MACE-MPA-0 (machine-learned potential) run on NbMnSi₂ [P2₁, #4], under uniaxial strain of -0.8% in the [010] direction finished: E(ε) − E(0) = 0.700 meV per atom, uniaxial stress (+ tensile, − compressive) = -1.943 GPa
PBEsol run on orthorhombic perovskite scandium aluminate finished: computed lowest direct bandgap = 4.847 eV
PBE run on NbTaNa₂O₆ [R3, #146] finished: m_e* = 0.77 m_e
HSE06@PBE run on Mo₂W₂S₃Te₅ [Pm, #6], +1.5% strain along the [100] axis, no transverse cell relaxation finished: computed energy gap = 1.0 eV
r²SCAN run on Pt₂Ni₂GeSi₃ [Pm, #6], under uniaxial strain of +0.8% in the [010] direction (remark: doubtful: the k-mesh, or the interpolation on it, may be too coarse) finished: DOS near E_F (about ±0.2 eV) = 0.270 states/eV per atom
SevenNet-0 (machine-learned potential) run on Sc3AlO6 [R3] finished: average volume per atom = 11 Å³/atom
MACE-MPA-0 (machine-learned potential) run on MnCoNi6 [C2/m], -1% biaxial strain in the (001) plane finished: E(ε) − E(0) = 2.258 meV per atom, half-trace of the in-plane stress tensor (compression negative) = -3.282 GPa
WC run on ordered Hf₀.₂₅Ti₀.₇₅O₂ [C2/m, #12] (remark: doubtful) finished: m_e* = 0.92 m_e
PET-OMAD-S (machine-learned potential) run on GeYSbS₄ [I4̄m2, #119] finished: average volume per atom = 23 Å³/atom
PBE run on Hf2TiC2N [I4mm] finished: average volume per atom = 12 Å³/atom
PBE+D4 run on Ga2Al2N3As [P3m1], +1% uniaxial strain along [11-20] finished: DOS near E_F (about ±0.2 eV) = 0.160 states/eV per atom, E(ε) − E(0) = 0.477 meV per atom, uniaxial stress (+ tensile, − compressive) = 1.561 GPa
PBEsol run on CrNb₃Ti₂N₆ [P3m1, #156] finished: magnetic moment = 0.2 μB/atom
HSE06@PBE run on CuPt-ordered In₀.₅Ga₀.₅P [R3m, #160], under 1.5 GPa finished: computed energy gap = 1.6 eV; vs experiment: In0.5Ga0.5P (CuPt-ordered, R3m) at ambient pressure: band gap = 1.85 eV (298 K, ordered alloy, smallest gap observed)
MACE-MPA-0 (machine-learned potential) run on Mg2Cu3O5 [Imm2] (remark: without LO-TO splitting) finished: top zone-centre optical mode = 513 cm-1
PBE run on Al₂GaInN₄ [Cm, #8], under uniaxial strain of +1.5% in the [001] direction finished: average volume per atom = 12 Å³/atom
MACE-MPA-0 (machine-learned potential) run on Hf₃Si₃N₈ [Pm, #6] finished: average volume per atom = 13 Å³/atom
PBE run on ordered Sn₀.₂₅Si₀.₂₅Ge₀.₅ [P4̄m2, #115] finished: average volume per atom = 26 Å³/atom
SevenNet-0+D3(BJ) (machine-learned potential) run on Al₂ScYO₆ [P2₁/c, #14] finished: B_0 = 145 GPa
r²SCAN run on Hf₂Ti₃C₂N₃ [Imm2, #44], -1% equibiaxial strain in (001) finished: DOS near E_F (about ±0.2 eV) = 0.332 states/eV per atom, E(ε) − E(0) = 4.220 meV per atom, half-trace of the in-plane stress tensor (compression negative) = -6.229 GPa
LDA run on ScGe₂SbTe₅ [P3m1, #156] finished: m_h* (harmonic average over directions) = 0.107 m_e
r²SCAN run on ordered Ta₀.₅Nb₀.₅O₂ [P2₁/c, #14], -1.5% biaxial strain in (010), no Poisson relaxation finished: computed energy gap = 0.0 eV
rSCAN run on MgZnO2 [P3m1], +1.5% biaxial strain in the (0001) plane finished: average volume per atom = 12 Å³/atom
SevenNet-0 (machine-learned potential) run on Si₂GeO₆ [C2, #5] finished: average volume per atom = 14 Å³/atom
PBE+D3(BJ) run on Sb₂STe₂ [R3m, #160] finished: lowest Γ-point phonon frequency excluding acoustic modes (imaginary reported as negative) = 51.95 cm-1
PBEsol run on tantalum digermanide (TaGe₂) [Fddd, #70] finished: mass density = 11.32 g cm⁻³, ⟨d_NN⟩ = 2.626 Å, a = 4.971 Å, b = 8.683 Å, c = 8.867 Å, average of the 10 shortest interatomic distances from the Ta site = 2.794 Å; vs experiment: TaGe2 (CrSi2 type, P6222): density = 11.392 g/cm³ (X-ray density)
r²SCAN run on delafossite CoPtO₂, under 6 GPa (remark: doubtful) finished: DOS near E_F (about ±0.2 eV) = 0.108 states/eV per atom
LDA run on SiSn [Ama2] (remark: doubtful) finished: DOS near E_F (about ±0.2 eV) = 0.058 states/eV per atom
PBE run on wurtzite AlAs [P63mc], on the lattice of GaAs finished: computed energy gap = 1.7 eV; vs experiment: unstrained AlAs (F-43m): band gap = 2.16 eV (298 K)
PBE run on MoAg [Cmmm], +2% uniaxial strain along [001] finished: longest Mo–X distance (X = first-shell neighbor) = 3.289 Å, ⟨ε_⊥⟩ = -0.561 %
PBEsol run on AlGa₂P₃ [P3m1, #156] finished: static k value = 12
PBEsol run on GeFe₂O₄ [Fd3̄m, #227], under 12 GPa finished: computed energy gap = 0.0 eV; vs experiment: GeFe2O4 (spinel, Fd-3m) at ambient pressure: optical gap = 2.3 eV (single crystal, approximate, optical absorption edge)
GFN1-xTB (tight binding) run on 4H-silicon carbide, -1% equibiaxial strain in (112̄0) finished: average volume per atom = 11 Å³/atom; vs experiment: unstrained SiC (R3m): volume = 10.35 Å³/atom (diffraction)